Simulation summary

crystal; space group; case; method; result; experiment
CuAl₂; Fm-3m, #225; keeping the AuAl₂ lattice; DFT (PBEsol); "mean NN distance 2.599 Å; average distance from the Cu site to its 8 nearest neighbors 2.599 Å"; -
PtS; P42/mmc; +1% uniaxial strain along [001]; HSE06 hybrid DFT; theoretical minimum direct energy gap 1.764 eV; unstrained PtS (P42/mmc): optical gap 1.4 eV (at an unstated temperature, by diffuse reflectance)
MgZn₂O₃; I-4m2, #119; under uniaxial strain of +1.5% in the [001] direction; B3LYP; theoretical minimum direct energy gap 3.566 eV; MgZn2O3 (alloy, P63mc): band gap 3.99 eV (film, optical transmission)
AgI; F-43m; -; DFT (PBEsol); bulk modulus B 34 GPa; bulk modulus 24.3 GPa (cubic ZnS type, mean cation polyhedral modulus, equals crystal's by symmetry)
L10 TiAl; -; +3% (001) biaxial strain, out-of-plane dimension fixed; DFT (PBE); "density of states N(E) averaged over approximately EF ± 0.2 eV 0.966 states/eV per atom; ⟨vF⟩ 3.528 10⁵ m/s; direction-averaged Drude plasma frequency 4.589 eV; free-carrier plasma energy in the ab plane 4.750 eV; unscreened plasma frequency along c 4.247 eV; product of resistivity and electron mean free path, averaged over directions 9.299 10⁻¹⁶ Ω m²"; -
LaGe₂; P6/mmm, #191; -; DFT (PBEsol); "ρ_calc 6.776 g/cm^3; mean NN distance 2.786 Å; a-axis length 4.395 Å; c-axis lattice parameter 4.162 Å; average distance from the Ge site to its 3 nearest neighbors 2.538 Å"; LaGe2 (α-ThSi2 type, I41/amd): density 7.059 g/cm³ (pycnometric)
PbAlGeH; P3m1, #156; keeping the BaAlGeH lattice; revPBE; "density of states N(E) averaged over approximately EF ± 0.2 eV 0.162 states/eV per atom; ⟨vF⟩ 5.144 10⁵ m/s"; -
L12 ScPd₃; Pm-3m, #221; -; DFT (PBEsol); "λe-ph 0.247; electronic MFP λe (T = 300 K) 14.67 nm"; -